Calculated properties

vdW-DF-cx gives alpha-Li<sub>2</sub>IrO<sub>3</sub> (C2/m) a magnetic moment of 0.16 Bohr magnetons per atom.
r2SCAN, Reuss's bound at 300 K predicts that Ti<sub>3</sub>GeC<sub>2</sub> (P6<sub>3</sub>/mmc) has a bulk elastic modulus of 180 GPa. Measurements on it find a bulk modulus of 179 GPa (anvil cell compression).
HSE06+D3 gives baghdadite (Ca<sub>3</sub>ZrSi<sub>2</sub>O<sub>9</sub>) a calculated minimum direct band gap of 6.60 eV.
RPA gives KH (Fm-3m) (geometry: r2SCAN) a formation energy per atom of -0.30 eV atom⁻¹. When it is measured, the formation enthalpy is -13.6 kcal/mol (298 K).
r2SCAN0 gives ε-FeSi (P213) a Debye characteristic temperature of 631 K. Measurements on it find a Debye temperature of 680 K (single crystal, from elastic constants, from measured low-temperature elastic constants).
HSEsol gives Li<sub>2</sub>MoO<sub>3</sub>(TeO<sub>3</sub>) (P2<sub>1</sub>/c) an a-axis lattice constant of 5.316 Å, a b-axis lattice constant of 12.954 Å, a unit-cell edge length c of 8.353 Å and a beta of 124.78 degrees.
vdW-DF-cx gives CaNb<sub>2</sub>O<sub>6</sub> (Pbcn) a calculated E<sub>gap</sub> of 3.71 eV.
r2SCAN+D3 gives K<sub>2</sub>Si<sub>4</sub>O<sub>9</sub> wadeite an a-axis lattice constant of 6.582 Å and a unit-cell edge length c of 9.512 Å. Experimentally, K2Si4O9 (P63/m) has a = 6.612, c = 9.51 Å (diffraction).
HSEsol gives K<sub>2</sub>Hg(CN)<sub>4</sub> (Fd-3m) an atomic volume of 23.7 Å³ per atom. Experiment gives K2Hg(CN)4 (Fd-3m) a volume of 23.61 Å³/atom (diffraction).
PBE predicts that Fe<sub>3</sub>P (I-4) has an atomic volume of 11.2 Å³ per atom.
PBE gives scheelite-type BaWO4 (I41/a) a static relative permittivity of 9.8. Experimentally, it has a static permittivity of 8.2 (ceramic, microwave frequency, sintered).
SCAN gives Na2CdGe2S6 (Cc) a formation energy per atom of -0.81 eV atom⁻¹.
r2SCAN, corrected for spin-orbit coupling predicts that Cd<sub>4</sub>P<sub>2</sub>I<sub>3</sub> (Pbca) has a formation energy per atom of -0.45 eV atom⁻¹.
LC-ωPBE gives RbAuI<sub>3</sub> (C2/m) (lattice parameters and atomic positions from r2SCAN+rVV10) a calculated E<sub>gap</sub> of 4.51 eV. Experimentally, it has a band gap of 1.11 eV (distorted double perovskite, monoclinic, powder absorption spectroscopy).
RPBE predicts that CsBa2SnS4Cl (P21/c) has a formation energy per atom of -1.53 eV atom⁻¹.
RPBE gives pyrope (Mg<sub>3</sub>Al<sub>2</sub>Si<sub>3</sub>O<sub>12</sub>) (remark: the highest polar mode's) a zone-center TO phonon frequency of 911 cm⁻¹.